Simulation summary

When HfZn2 (Fd-3m) is measured, the volume is 16.34 Å³/atom (diffraction). According to rev-vdW-DF2, C15 HfZn$_{2}$ (Fd$\bar{3}$m, No. 227) has an atomic volume of 16 Å³/atom.

According to HISS, substitutional N at the O site in a-InGaZnO with In:Ga:Zn = 1:3:2 (O site, originally CN = 3 with r(O–Ga) = 1.82, 1.83 Å and r(O–Zn) = 1.99 Å) (remark: a learned potential made the glass; not checked against measurements, and a related check on crystals missed; a single hole may be bound too weakly; one site in one model) has an effective correlation energy U of 0.41 eV.